DFT results

CdMnTe2 [#8] | DFT-PBEsol | calculated E_gap: 0.92 eV [experiment: CdMnTe2 (alloy, F-43m): band gap 2.2 eV (293 K, optical absorption edge)]
Ga5Al3N8 [Cm] | DFT (LDA) | calculated E_gap: 2.53 eV